DFT results

Compound  Symmetry  System  Theory  Remark  Result  experimental value
η2-AlCu  C2/m  -  PBEsol+D3(BJ)  -  DOS near EF (about ±0.4 eV) 0.201 states/eV per atom  -
Ge3Si2C  P3m1  neutral Si-on-C antisite, 24-atom cell  LDA  -  DOS near EF (about ±0.4 eV) 0.120 states/eV per atom  -
Mo3 S5 Se3 Ta1  Pm, #6  -  r2SCAN+rVV10  -  DOS near EF (about ±0.4 eV) 0.215 states/eV per atom  -
rock-salt SiC  Fm-3m  -  RPBE  doubtful  DOS near EF (about ±0.4 eV) 0.149 states/eV per atom  -
Ti3Cr2MoN6  P-6  -  AM05  doubtful  DOS near EF (about ±0.4 eV) 0.367 states/eV per atom; spin polarization ratio near the Fermi energy 5.40 %  -
Nb1 O4 Zr1  P-4m2, #115  indium substituting for zirconium, substituted fraction x = 1/4  PBEsol  doubtful  DOS near EF (about ±0.4 eV) 0.415 states/eV per atom  -
C1 N2 Zr3  P-1, #2  sulfur substituting for nitrogen (site 1 of 3), substituted fraction x = 1/8  PBEsol  -  DOS near EF (about ±0.4 eV) 0.290 states/eV per atom  -
hcp Ag  P6_3/mmc, #194  -  r²SCAN  -  DOS near EF (about ±0.4 eV) 0.273 states/eV per atom  -
WMoCSi  P3m1  neutral C vacancy, 36-atom cell  r²SCAN  -  DOS near EF (about ±0.4 eV) 0.470 states/eV per atom  -
ordered Ta0.5Nb0.5N  Imm2, #44  boron substituting for nitrogen (next to 4 Nb and 2 Ta), dopant: B, 25%  WC  -  DOS near EF (about ±0.4 eV) 0.545 states/eV per atom  -
ThCr2Si2-type YIr2Si2  -  germanium substituting for silicon, substituted fraction x = 1/10  PBE  -  DOS near EF (about ±0.4 eV) 0.322 states/eV per atom  -
ordered Si0.5Sn0.5  P3m1, #156  -  PBEsol  -  DOS near EF (about ±0.4 eV) 0.122 states/eV per atom  -
TaNbMn4  F-43m  neutral Mn-on-Nb antisite, 24-atom cell  optB88-vdW  -  DOS near EF (about ±0.4 eV) 1.401 states/eV per atom; spin polarization ratio near the Fermi energy -5.39 %; highest spin moment of any atom 2.612 μ_B  -
C8 Hf2 Nb3 Ta3  P1, #1  -  PBE  -  DOS near EF (about ±0.4 eV) 0.314 states/eV per atom  -
La2Pd2Cd  P4/mbm  neutral Cd-on-Pd antisite, 30-atom cell  revPBE  -  DOS near EF (about ±0.4 eV) 0.671 states/eV per atom  -
infinite-layer SrFeO2  -  -  revPBE  -  DOS near EF (about ±0.4 eV) 0.473 states/eV per atom; spin polarization ratio near the Fermi energy -67.04 %; highest spin moment of any atom 2.881 μ_B  ordered moment = 3.6 μB (for Fe, at 10 K, by neutron diffraction, on a powder)
Mo1 P3 Ta1 W1  P3m1, #156  neutral tantalum-on-tungsten antisite defect, 24 atoms per supercell  PBEsol  -  DOS near EF (about ±0.4 eV) 0.397 states/eV per atom  -
Co1 Ni1  R-3m, #166  neutral nickel vacancy, 32 atoms per supercell  r²SCAN  -  DOS near EF (about ±0.4 eV) 1.015 states/eV per atom; spin polarization ratio near the Fermi energy -75.22 %; total magnetic moment per cell 40.17 μ_B; highest spin moment of any atom 1.950 μ_B  -
Ge2 S4 Se1 Sn2 Te3  -  2D sheet  PBEsol  doubtful  DOS near EF (about ±0.4 eV) 0.251 states/eV per atom  -
C3 Hf2 Ti1  Immm, #71  nitrogen substituting for carbon (site 1 of 2), dopant: N, 6.67%  PBEsol  -  DOS near EF (about ±0.4 eV) 0.161 states/eV per atom  -
MnP-type NiSi  Pnma, #62  arsenic substituting for silicon, dopant: As, 6.25%  PBEsol  -  DOS near EF (about ±0.4 eV) 0.290 states/eV per atom  -
Re1 Si1 Zr1  P31m, #157  scandium substituting for zirconium, substituted fraction x = 1/9  r²SCAN  -  DOS near EF (about ±0.4 eV) 0.314 states/eV per atom  -
C5 Ta1 Ti4  R-3m, #166  nitrogen substituting for carbon (site 2 of 3), dopant: N, 6.67%  PBE  -  DOS near EF (about ±0.4 eV) 0.236 states/eV per atom  -
C1 N3 Zr4  C2/m, #12  -  LDA  -  DOS near EF (about ±0.4 eV) 0.287 states/eV per atom  -